Calculated properties

[PBE] Al1 B2 N3 (space group I-4m2): average volume per atom = 7 Å³/atom
[r2SCAN] fluorite-type PtAl2: average volume per atom = 17 Å³/atom [measured: volume = 17.20 Å³/atom (diffraction)]
[LAK] Cd1 Te1, +1% biaxial strain in the (001) plane: average volume per atom = 38 Å³/atom [measured: unstrained Cd1 Te1 (F-43m): volume = 34.01 Å³/atom (diffraction)]
[PBE] P1 Ta1 (space group I41md): average volume per atom = 16 Å³/atom
[PBE+D3(BJ)] rutile GeO2: average volume per atom = 10 Å³/atom [measured: volume = 9.26 Å³/atom (diffraction)]
[PBEsol] Al1 As1 In2 P2 (space group I-4m2): average volume per atom = 24 Å³/atom
[PET-MAD-S 1.6 (machine-learned potential)] Mo1 Ti2 (space group P-3m1): average volume per atom = 16 Å³/atom
[PET-OMat-S (machine-learned potential)] MoGeSi (space group Fdd2): average volume per atom = 15 Å³/atom
[PBEsol] Ag1 Cl6 Cs2 Y1 (space group Fm-3m): average volume per atom = 30 Å³/atom
[LDA] Ag3 Sn1 (space group Pm-3m): average volume per atom = 18 Å³/atom [measured: Ag3 Sn1 (Pmmn): volume = 18.49 Å³/atom (diffraction)]
[GFN1-xTB (tight binding)] B1 N1 (space group Fmm2), -3% biaxial strain in the (010) plane: average volume per atom = 9 Å³/atom [measured: unstrained B1 N1 (F-43m): volume = 5.91 Å³/atom (diffraction)]
[PET-MAD-S 1.6 (machine-learned potential)] α-Mg3Sb2: average volume per atom = 26 Å³/atom [measured: volume = 26.18 Å³/atom (diffraction)]
[LDA] rutile ZnF2, at 6 GPa: average volume per atom = 11 Å³/atom [measured: ZnF2 (P42/mnm) at ambient pressure: volume = 11.56 Å³/atom (293 K, diffraction)]
[PBEsol] Bi2 Ca1 Mg2 (space group P-3m1): average volume per atom = 29 Å³/atom [measured: volume = 29.57 Å³/atom (173 K, diffraction)]
[PBE] Te1 Zn1: average volume per atom = 30 Å³/atom [measured: volume = 28.22 Å³/atom (diffraction)]
[EAM (force field)] TiAgCuAl (space group P4mm): average volume per atom = 16 Å³/atom